Calculated properties

* LaH2Br (R-3m), on the lattice of LaH2I: r2SCAN+rVV10 electron effective mass 2.69 m0
* post-perovskite CaPtO3: r²SCAN volume per atom 12 Å3/atom; vs observed: volume = 11.40 Å³/atom (diffraction)